DFT results

1. Al1 Cu1 Ni1 Ta1 (space group P4mm, No. 99): SevenNet-0 (machine-learned potential) (remark: doubtful: it relaxed to a cell whose proportions differ from the given one's by over 8%) mean atomic volume 13.9 Å3/atom
2. CaGa2 (space group R-3m): LDA mean atomic volume 22.7 Å3/atom
3. beta-cristobalite SiO2 (space group I-42d), at 2 GPa: non-SCC DFTB (tight binding) mean atomic volume 13.0 Å3/atom; vs experimental value: SiO2 (P3121) at ambient pressure: volume 12.62 Å³/atom (diffraction)
4. Al2 As3 Ga1 (space group I$\bar{4}$m2, No. 119): optB88-vdW mean atomic volume 23.7 Å3/atom
5. fluorite-type PtGa$_{2}$ (space group Fm$\bar{3}$m, No. 225), -1% equibiaxial strain in (110): PBEsol mean atomic volume 17.2 Å3/atom; vs experimental value: unstrained PtGa2 (Fm-3m): volume 17.21 Å³/atom (diffraction)
6. Ni2Ga3 (space group P-3m1), +1% biaxial strain in the (0001) plane: PBEsol mean atomic volume 13.7 Å3/atom; vs experimental value: unstrained Ni2Ga3 (P-3m1): volume 13.89 Å³/atom (diffraction)
7. K2 Li2 S1 Te1 (space group Imma, No. 74): LDA mean atomic volume 24.0 Å3/atom
8. Nb$_{2}$CAs MAX phase: r²SCAN mean atomic volume 14.4 Å3/atom
9. InAlP2 (space group P3m1): r²SCAN mean atomic volume 23.0 Å3/atom
10. S1 Te1 Zn2 (space group P3m1, No. 156), -3% equibiaxial strain in (0001): PBEsol mean atomic volume 22.4 Å3/atom
11. N2 Ti1 Zr1 (space group P$\bar{6}$m2, No. 187): PET-MAD-S 1.6 (machine-learned potential) mean atomic volume 10.8 Å3/atom
12. Al1 In3 Sb4 (space group P$\bar{4}$3m, No. 215): PBE mean atomic volume 35.2 Å3/atom
13. AlBAs2 (space group R3m), -1.5% biaxial strain in the (0001) plane: PBE mean atomic volume 18.3 Å3/atom
14. Zr3Al (space group Pm-3m): PBEsol mean atomic volume 20.3 Å3/atom; vs experimental value: volume 21.18 Å³/atom (diffraction)
15. C1 Si1 (space group P$\bar{6}$m2, No. 187): GFN1-xTB (tight binding) mean atomic volume 16.0 Å3/atom; vs experimental value: C1 Si1 (R3m): volume 10.35 Å³/atom (diffraction)
16. LaSF (space group P4/nmm): PET-OMat-S+D3(BJ) (machine-learned potential) mean atomic volume 18.7 Å3/atom; vs experimental value: volume 19.09 Å³/atom (diffraction)
17. Al2 Mg1 S4 (space group Fd$\bar{3}$m, No. 227): PBEsol mean atomic volume 18.7 Å3/atom; vs experimental value: Al2 Mg1 S4 (Pnma): volume 19.10 Å³/atom (diffraction)
18. Li2O (space group Fm-3m): PBEsol mean atomic volume 8.0 Å3/atom; vs experimental value: volume 8.22 Å³/atom (diffraction)
19. β-Li$_{3}$Sb: MACE-MPA-0 (machine-learned potential) mean atomic volume 17.6 Å3/atom; vs experimental value: volume 17.64 Å³/atom (diffraction)
20. Al1 N4 Sc2 Y1 (space group Cmmm, No. 65): PET-OMAD-S+D3(BJ) (machine-learned potential) mean atomic volume 11.0 Å3/atom
21. Al5 Mo1 Nb1 Ti1 (space group P4/mmm, No. 123): revTPSS mean atomic volume 15.7 Å3/atom
22. TiWAl2 (space group P4/mmm): PET-MAD-S 1.6 (machine-learned potential) mean atomic volume 15.6 Å3/atom
23. tetragonal CsO$_{2}$ (space group I4/mmm, No. 139), +3% equibiaxial strain in (110): r²SCAN mean atomic volume 24.2 Å3/atom; vs experimental value: unstrained CsO2 (I4/mmm): volume 24.55 Å³/atom (diffraction)
24. Nb1 P1 (space group I4$_{1}$md, No. 109), P = 12 GPa: PET-OMAD-S (machine-learned potential) mean atomic volume 14.7 Å3/atom